First-principles data

Task: estimate the r²SCAN result for D019 Fe₃Ga.
Answer: atomic volume 12 Å3/atom
Measurements on Fe3Ga (Pm-3m) find a volume of 12.67 Å³/atom (diffraction).

Q: What does r²SCAN give for Na₂SiSe₃ (space group Cmc2₁, orthorhombic)?
A: The atomic volume is 28 Å3/atom.

Task: estimate the r2SCAN+D4 result for HgC2H6 (space group Pnnm).
Answer: atomic volume 11 Å3/atom

Task: estimate the r2SCAN+rVV10 result for graphite (carbon) (space group P6₃/mmc, hexagonal).
Answer: atomic volume 9 Å3/atom
When it is measured, the volume is 8.82 Å³/atom (diffraction).

Q: What does HSE06 give for Li₂MgS₂ (space group P-4m2, tetragonal)?
A: The atomic volume is 18 Å3/atom.

Task: estimate the r²SCAN result for Sr₅P₂Cl₄ (space group P2/m, monoclinic).
Answer: atomic volume 32 Å3/atom

Task: estimate the HSE06 result for CsMnTe₂ (space group I-4m2, tetragonal).
Answer: atomic volume 39 Å3/atom

Q: What does r²SCAN give for VCoB2 (space group Amm2)?
A: The atomic volume is 8 Å3/atom.

Task: estimate the r2SCAN+rVV10 result for Nb5Se2 (space group I4/mmm).
Answer: atomic volume 19 Å3/atom

Task: estimate the r²SCAN result for ordered Mg₀.₈Zn₀.₂O (space group I4/m, tetragonal).
Answer: atomic volume 9 Å3/atom

Task: estimate the r2SCAN+rVV10 result for Rb₂BaPb (space group Fm-3m, cubic).
Answer: atomic volume 43 Å3/atom

Task: estimate the r²SCAN result for EuThIr₄ (space group F-43m, cubic).
Answer: atomic volume 19 Å3/atom

Q: What does r2SCAN+rVV10 give for RbTlSbF₅ (space group Cm, monoclinic)?
A: The atomic volume is 18 Å3/atom.

Task: estimate the r²SCAN result for Th6ZnGe2 (space group I4/mcm).
Answer: atomic volume 28 Å3/atom

Q: What does r2SCAN+U give for Sr₃Co₂O₆ (space group C2/c, monoclinic)?
A: The atomic volume is 14 Å3/atom.

Task: estimate the r2SCAN+rVV10 result for NaTlF₂ (space group C2/c, monoclinic).
Answer: atomic volume 17 Å3/atom